Calculated properties

| Crystal | Symmetry | Case | Functional | Remark | Result | experimental value |
|---|---|---|---|---|---|---|
| Ta2Ru3 | I4/mmm | (110) surface, 6.7 Å film | rMS-RPBEl | doubtful: it includes the strain energy of another functional's geometry | surface energy 2.6 J/m² | - |
| Ti-Au compound TiAu₄ | No. 12 | Ga on the Au site, 1 in 24 | DFT (PBEsol) | - | D(E) averaged from about 0.4 eV below to about 0.4 eV above E_F 0.735 states/eV per atom | - |
| CsPrS₂ (cesium praseodymium sulfide) | No. 166 | - | DFT (PBEsol) | - | V/N 30 Å3/atom | - |
| CdOsF₆ (cadmium osmium fluoride) | No. 148 | neutral Cd vacancy, 32-atom cell | DFT (r2SCAN) | doubtful: differences from other cells or methods may come from unequal k-meshes, smearings or other settings | maximum atom-resolved spin moment 1.438 μ_B | - |
| Cu3P2O8 | R3 | - | PBEsol+U | not the ground state | maximum atom-resolved spin moment 0.758 μ_B | Cu3P2O8 (P-1): ordered moment = 0.68 μB (for Cu) |
| Sc-Ag-Al compound ScAgAl | No. 190 | - | DFT (PBEsol) | - | V/N 18 Å3/atom | - |
| V5S4 | I4/m | Pd substituting for V (7-fold site), 1 in 15 | DFT (r2SCAN) | doubtful: the average over energy may be far from the value at the Fermi level itself, and can even change the other way | D(E) averaged from about 0.4 eV below to about 0.4 eV above E_F 0.566 states/eV per atom | - |
| MgCdZnS₃ (magnesium cadmium zinc sulfide) | No. 186 | (101̄0) surface plane, 10.3 Å film | HSE03 | - | theoretical minimum vertical band gap 0.828 eV | - |
| La-Au-Ag-Al compound LaAu₂AgAl₂ | No. 164 | neutral Au-on-Al antisite, 24-atom cell, from the pure elements | DFT (PBEsol) | doubtful: it relaxed to a cell whose proportions differ from the given one's by over 8% | defect formation energy 0.6 eV | - |
| In₂Te₃ (indium telluride) | No. 167 | (0001) surface plane, 6.7 Å film | TASK | - | theoretical minimum vertical band gap 0.980 eV | bulk In2Te3 (F-43m): smallest direct gap = 1.14 eV (298 K) |
| LaHBr₂ | No. 194 | two-dimensional (2D) nanosheet, 2 layers | r²SCAN+rVV10 | - | valence band maximum below the vacuum level 7.4 eV | - |
| MgHg₂Te₃ (magnesium mercury telluride) | No. 9 | (010) surface plane, 20.6 Å film | optB86b-vdW | - | valence band maximum below the vacuum level 5.2 eV | - |
| TlAu₃O₆ (thallium gold oxide) | No. 12 | two-dimensional (2D) nanosheet, 2 layers | GW (G0W0 from r²SCAN) | - | theoretical minimum vertical band gap 3.403 eV | - |
| In₅N₂P₃ | No. 8 | neutral In vacancy (site 2 of 5), 30-atom cell, from the pure elements | r²SCAN+D3(BJ)-ATM | - | defect formation energy 3.0 eV | - |
| HHgOF | No. 19 | Br on the O site, 1 in 8 | r²SCAN+rVV10 | - | substitution energy E_sub 1.6 eV | - |
| HMnOCl | No. 36 | - | HISS | - | theoretical largest energy gap near the Fermi level 5.411 eV; theoretical electronic gap between occupied and empty levels 5.411 eV; maximum atom-resolved spin moment 4.456 μ_B | - |
| Cr₃OsS₄ (chromium osmium sulfide) | No. 2 | - | MACE-MPA-0 (machine-learned potential) | - | B_0 114 GPa | - |
| Rb₂TeSe₂ | No. 36 | - | DFT (PBEsol) | doubtful | direction-averaged optical dielectric constant 10.90; mean long-wavelength refractive index 3.302 | - |
| TiVO₄ (titanium vanadium oxide) | No. 20 | - | DFT (PBEsol) | - | formation energy -2.7 eV per atom | - |
| K₂SrSnCl₆ (potassium strontium tin chloride) | No. 146 | Na on the K site (site 2 of 2), 1 in 6 | DFT (PBEsol) | - | substitution energy E_sub 0.5 eV | - |
| Na₂Li₂ZrS₂O₂ | No. 12 | - | MACE-MPA-0+D3(BJ) (machine-learned potential) | - | VRH shear modulus G 32.57 GPa; polycrystalline Young's modulus (Hill) 82.84 GPa; highest Γ-point phonon frequency of the simulation cell 520.5 cm^-1; Poisson's ratio ν_H in the Hill approximation 0.272; polycrystalline P-wave velocity 5.734 km/s; isotropic aggregate V_S 3.211 km/s | - |
| NbMoS2Se2 | P-1 | neutral Se-on-S antisite (next to 2 Mo and 1 Nb), 24-atom cell | rVV10 | doubtful: it relaxed to a cell whose proportions differ from the given one's by over 8% | D(E) averaged from about 0.4 eV below to about 0.4 eV above E_F 0.573 states/eV per atom | - |
| (110) cubic double perovskite Cs₂KInCl₆ surface | - | 11.5 Å film | hybrid DFT (HSE06) | - | theoretical minimum vertical band gap 4.836 eV | - |
| K₂NaAg₃C₆N₆ | No. 162 | Si on the C site, 1 in 12 | SG4 | - | substitution energy E_sub 1.3 eV | - |
| Nb-Ga-Sn compound Nb₁₀Ga₃Sn₃ | No. 1 | neutral Nb vacancy (next to 1 Ga, 2 Nb and 3 Sn), 32-atom cell, from the pure elements | r²SCAN+SOC | doubtful: it includes the strain energy of another functional's geometry | defect formation energy 1.8 eV | - |
| Ruddlesden-Popper Ba₂SnO₄ | - | Si on the Sn site, 1 in 5 | hybrid DFT (HSE06) | - | theoretical largest energy gap near the Fermi level 4.303 eV; theoretical electronic gap between occupied and empty levels 4.303 eV | - |
| CaHgGe | P4/nmm | - | SG4 | - | V/N 23 Å3/atom | - |
| Ir-In compound Ir₂In₃ | No. 164 | (0001) surface plane, 16.5 Å film | DFT (LDA) | - | D(E) averaged from about 0.2 eV below to about 0.2 eV above E_F 0.538 states/eV per atom | - |
| Ti3SiC | Pnma | (001) surface, 17.6 Å film | hybrid DFT (HSE06) | - | vacuum work function 4.1 eV | - |
| Ti-Ir-Pt compound TiIrPt₂ | No. 123 | Ni on the Pt site, 1 in 16 | DFT (r2SCAN) | - | substitution energy E_sub 0.5 eV | - |
| Ge5Si2 | Imm2 | neutral Ge vacancy (site 5 of 6), 28-atom cell | DFT (r2SCAN) | - | theoretical electronic gap between occupied and empty levels 0.000 eV | - |
| MgPd₃P (magnesium palladium phosphide) | No. 11 | - | r²SCAN+rVV10 | - | D(E) averaged from about 0.2 eV below to about 0.2 eV above E_F 0.393 states/eV per atom | - |